DFT results

Q: What does HSE06@PBE give for Hf3S4Se2 (P-3m1) (+1% biaxial strain in the (0001) plane)?
A: The calculated bandgap is 1.47 eV.

Q: What does PBE+D3 give for a two-dimensional structure of TeI (-0.75% biaxial strain in its plane)?
A: The calculated bandgap is 0.73 eV.

Task: estimate the SevenNet-0 (machine-learned potential) result for MnP-type FeAs (Pnma) (remark: doubtful: it relaxed to a cell whose proportions differ from the given one's by over 8%).
Answer: volume 13.4 Å³ per atom
In the lab, it shows a volume of 13.81 Å³/atom (diffraction).

Q: What does GGA-PBE give for Sc4AlN5 (R-3m)?
A: The lowest ω_opt(Γ) (< 0 if imaginary) is 121.1 cm^-1.

Task: estimate the r2SCAN meta-GGA result for CuIn2O4 (Fd-3m).
Answer: volume 12.7 Å³ per atom
When CuIn2O4 (I4/mmm) is measured, the volume is 13.51 Å³/atom (diffraction).

Q: What does GGA-PBEsol give for tantalum niobium phosphide (TaNb5P6) (P-6, hexagonal)?
A: The volume is 17.6 Å³ per atom.

Q: What does GGA-PBEsol give for CuTaS3 (Pnma)?
A: The volume is 19.0 Å³ per atom.
When it is measured, the volume is 19.80 Å³/atom (diffraction).

Q: What does MACE-MPA-0 (machine-learned potential) give for Co3Cu3Sn2 (R-3m) (remark: without LO-TO splitting)?
A: The highest phonon wavenumber at q = 0 (without LO–TO splitting) is 215 cm^-1.

Q: What does r²SCAN+rVV10 give for In2AlAsSb2 (P3m1, trigonal)?
A: The volume is 30.7 Å³ per atom.

Task: estimate the GGA-PBEsol result for the Ir-Co compound IrCo (R-3m, rhombohedral) (-1.6% biaxial strain in the (0001) plane).
Answer: magnetic moment 0.00 μ_B/atom

Task: estimate the GGA-PBE result for a two-dimensional structure of indium sulfide (InS) (-1.5% uniaxial strain in its plane, at right angles to a shortest lattice vector).
Answer: average nearest-neighbour interatomic distance 2.540 Å, thickness excluding van der Waals radii 5.205 Å, shortest S nearest-neighbour distance 2.540 Å, first-shell S bond distance (max.) 2.549 Å and transverse in-plane strain ε_trans 0.455 %

Task: estimate the GGA-PBE result for rutile MoO2 (P42/mnm, tetragonal) (-3% uniaxial strain along [110]).
Answer: near-Fermi-level density of states (DOS, window half-width ≈ 0.2 eV) 0.279 states/eV per atom, spin polarization near EF 64.49 %, maximum atom-resolved spin moment 1.112 Bohr magnetons, strain-induced change in total energy 13.24 meV/atom and axial stress under uniaxial loading (tensile positive) -12.21 GPa

Task: estimate the DFT-LDA result for SnBrI (P3m1, trigonal).
Answer: modulus of rigidity (Hill average) 8.70 GPa, VRH-averaged elastic modulus E 22.62 GPa, elastic stiffness constant C11 35.53 GPa, elastic stiffness constant C12 12.46 GPa and elastic stiffness constant C13 12.91 GPa

Q: What does GGA-PBE give for ordered InGa0.5Al0.5O3 (Cm, monoclinic) (+3% biaxial strain in the (001) plane)?
A: The strain-induced change in total energy is 11.93 meV/atom and the mean in-plane normal stress in the tension-positive convention is 5.420 GPa.

Task: estimate the GGA-PBEsol result for gallium aluminum nitride (Ga5AlN6) (Cm, monoclinic) (-1.6% biaxial strain in the (001) plane).
Answer: strain-induced change in total energy 6.745 meV/atom and mean in-plane normal stress in the tension-positive convention -6.002 GPa

Task: estimate the PBE+D4 result for Li2AuP (P63/mmc) (remark: without LO-TO splitting).
Answer: highest phonon wavenumber at q = 0 (without LO–TO splitting) 464 cm^-1

Task: estimate the DFT-LDA result for Hf4ZrTiSi2O16 (P-4m2).
Answer: electron band mass 2.13 m_0

Task: estimate the GGA-PBE result for cadmium hafnium antimonide (CdHfSb2) (P3m1, trigonal).
Answer: calculated density 7.294 g/cm³, average nearest-neighbour interatomic distance 2.867 Å, cell length a 4.706 Å, lattice parameter c 6.345 Å and average distance from the Hf site to its 4 nearest neighbors 2.880 Å

Q: What does SevenNet-0 (machine-learned potential) give for PtFeNi6 (Cmmm)?
A: The lowest ω_opt(Γ) (< 0 if imaginary) is 93.41 cm^-1.

Q: What does MACE-MPA-0 (machine-learned potential) give for iridium ruthenium silicide (IrRuSi2) (Pmn21, orthorhombic)?
A: The volume is 14.0 Å³ per atom.

Task: estimate the r2SCAN meta-GGA result for lithium manganese bismuth oxide (LiMn2BiO4) (P4/nmm, tetragonal).
Answer: magnetic moment 0.00 μ_B/atom

Task: estimate the GGA-PBE result for the Cu-Nb-Mo-Co compound CuNb2MoCo8 (P-4m2, tetragonal).
Answer: E_f -0.02 eV per atom

Q: What does HSE06@PBE give for ordered HfSn0.5Si0.5O4 (I-4m2, tetragonal)?
A: The calculated lowest direct bandgap is 5.138 eV.

Task: estimate the PBE+D3(BJ)-ATM+SOC result for HfSiSe (P4/nmm, tetragonal) (+2% biaxial strain in the (001) plane).
Answer: lowest ω_opt(Γ) (< 0 if imaginary) 89.44 cm^-1